Simulation summary

[r2SCAN] tetragonal Ti₂Fe₂Ir₂GaAl (space group P-4m2, tetragonal): ΔH_f = -0.70 eV atom⁻¹
[r2SCAN+rVV10] orthorhombic Nb₄PTe₄ (space group Pbam, orthorhombic): ΔH_f = -0.72 eV atom⁻¹
[r2SCAN] orthorhombic MgRh₂B₂ (space group Fddd, orthorhombic): ΔH_f = -0.43 eV atom⁻¹
[r2SCAN] monoclinic Sr₃CePu₂N₆ (space group C2/m, monoclinic): ΔH_f = -1.34 eV atom⁻¹
[r2SCAN] hexagonal ThCoSn (space group P-62m, hexagonal): ΔH_f = -0.43 eV atom⁻¹
[r2SCAN] orthorhombic CaPd₂Al₃ (space group Cmcm, orthorhombic): ΔH_f = -0.74 eV atom⁻¹
[r2SCAN] orthorhombic V₃CrIr₄ (space group Cmmm, orthorhombic): ΔH_f = -0.49 eV atom⁻¹
[r2SCAN] inverse Heusler Fe₂MnGa: ΔH_f = -0.11 eV atom⁻¹
[r2SCAN+U] AgBiCuO4 (space group Imma): ΔH_f = -0.75 eV atom⁻¹
[r2SCAN+rVV10] C15H17FN2O2 (space group P-1): ΔH_f = -0.20 eV atom⁻¹
[r2SCAN] orthorhombic Cu₁₄AuGe (space group Amm2, orthorhombic): ΔH_f = 0.03 eV atom⁻¹
[r2SCAN] rhombohedral ZrAs (space group R3m, rhombohedral): ΔH_f = -1.29 eV atom⁻¹
[r2SCAN] orthorhombic RbIO₂F₂ (space group Pca2₁, orthorhombic): ΔH_f = -1.55 eV atom⁻¹ [experimental value: formation enthalpy -875.3 kJ/mol (298 K, solution calorimetry)]
[r2SCAN] hexagonal BaAu₆Sb₄ (space group P-6, hexagonal): ΔH_f = -0.25 eV atom⁻¹
[r2SCAN+rVV10] Y2Te3 (space group R-3m): ΔH_f = -1.61 eV atom⁻¹
[r2SCAN] orthorhombic NiCu (space group Pnma, orthorhombic): ΔH_f = 0.08 eV atom⁻¹
[r2SCAN] tetragonal Mg₄CuGa₅ (space group I4, tetragonal): ΔH_f = -0.08 eV atom⁻¹
[r2SCAN+rVV10] orthorhombic Ba₅RhSb₂ (space group Pbam, orthorhombic): ΔH_f = -0.94 eV atom⁻¹
[r2SCAN] monoclinic Sr₃Mg₇Ga₄ (space group C2/m, monoclinic): ΔH_f = -0.29 eV atom⁻¹
[r2SCAN] trigonal Rb₃Pa₂PuO₉ (space group P-3m1, trigonal): ΔH_f = -3.15 eV atom⁻¹
[r2SCAN] orthorhombic PdU₂S₄ (space group Fdd2, orthorhombic): ΔH_f = -1.59 eV atom⁻¹
[r2SCAN] hexagonal HoAgPb (space group P6₃mc, hexagonal): ΔH_f = -0.50 eV atom⁻¹
[r2SCAN] hexagonal BaLaPt₈B₂ (space group P6/mmm, hexagonal): ΔH_f = -0.75 eV atom⁻¹
[r2SCAN] orthorhombic SrMoO₄ (space group Cmcm, orthorhombic): ΔH_f = -2.71 eV atom⁻¹ [experimental value: SrMoO4 (I41/a): formation enthalpy -1549 kJ/mol (298 K, Kubaschewski's thermochemical tables)]